{"formula": "PdGeSb", "sg": "Pbca", "xc": "r2SCAN+rVV10", "bulk modulus K [GPa]": 109}
{"formula": "ordered Mg0.25Zn0.75Se", "sg": "P-43m", "xc": "the study of doping limits (r2SCAN+rVV10, against HSE06's band edges)", "depth of the n-type pinning level below the bottom of the conduction band [eV]": -0.05, "p-type pinning energy relative to the VBM [eV]": -0.17, "lower of the n-type and p-type doping limits [eV]": -0.17}
{"formula": "CeCoGe3", "sg": "I4mm", "xc": "DFT (r2SCAN)", "V/N [Å³ per atom]": 18.1, "measured": "volume 18.34 Å³/atom (diffraction)"}
{"formula": "Ag2S2O7", "sg": "P-1", "xc": "hybrid DFT (HSE06)", "calculated Eg [eV]": 4.45}
{"formula": "La2UTe4", "sg": "I-42d", "xc": "r2SCAN+rVV10", "remark": "the magnetic order is undecided", "largest atom-resolved magnetic moment [μ_B]": 2.93, "μ0M [T]": 0.20, "Fermi-level spin polarization magnitude [%]": 59, "energy gain of the FM state over the most stable alternative spin configuration [meV per magnetic atom]": 0.0}
{"formula": "Al2GeTe", "sg": "P-4m2", "xc": "hybrid DFT (HSE06)", "calculated minimum direct band gap [eV]": 1.80, "calculated energy gap including spin-orbit interaction [eV]": 0.86}
{"formula": "Ag", "case": "spin-unpolarized", "xc": "DFT (r2SCAN)", "mass density [g/cc]": 10.34, "atomization energy per atom [eV/atom]": 2.86, "N(EF) [per eV per atom]": 0.258, "measured": "Ag (Fm-3m): density 10.5 g/cm³ (pure); Ag (fcc, Fm-3m): cohesive energy 284.6 kJ/mol"}
{"formula": "Zr2ZnIn3", "sg": "Cmmm", "xc": "DFT (r2SCAN)", "elongation of the equilibrium crystal shape": 1.04, "ECS flatness": 1.11, "area-weighted mean surface energy from the Wulff construction [J m⁻²]": 1.24, "formation energy ΔEf for a 5 nm crystallite [eV/atom]": -0.186, "sphericity Ψ of the equilibrium particle shape": 0.92}
{"formula": "Mo2SeS3", "sg": "P21/m", "xc": "the Wannier-Mott model (on r2SCAN's masses and permittivity)", "remark": "by the Wannier-Mott model", "calculated Eb of the optical-gap exciton [eV]": 0.04}
{"formula": "Mn3As(010) slab", "sg": "Cmcm", "case": "slab: large", "xc": "learned potential, on a structure that it relaxed and DFT didn't", "O adsorption energy from a machine-learned potential (geometry optimized with that potential, not DFT) [eV]": 1.34}
{"formula": "Sc2TeS2", "sg": "Immm", "case": "Ag interstitial defect", "xc": "a hydrogen-like model (on r2SCAN+rVV10's band mass)", "remark": "a hydrogen-like estimate", "donor CTL below the CB minimum [eV]": 0.03, "ionisation energy of the defect's deepest level with respect to the closer band edge [eV]": 0.03}
{"formula": "Ca2Al3Ge(01-15) slab", "sg": "R-3m", "xc": "DFT (r2SCAN)", "specific surface energy [J m⁻²]": 0.87}
{"formula": "Ta2SbO6F", "sg": "Imma", "xc": "r2SCAN+rVV10", "V/N [Å³ per atom]": 14.0}
{"formula": "Ca3Ni2As3", "sg": "Cmcm", "xc": "DFT (r2SCAN)", "bulk modulus K [GPa]": 64}
{"formula": "ordered Mg0.5Cd0.5S", "sg": "P-4m2", "case": "C-on-S substitution", "xc": "r2SCAN, against HSE06's band edges", "donor CTL below the CB minimum [eV]": 2.21, "EA − EV [eV]": 1.71}
{"formula": "Tb2ZrAl9", "sg": "P4/mmm", "xc": "DFT (r2SCAN)", "remark": "4f levels left out", "calculated Eg [eV]": 0.00}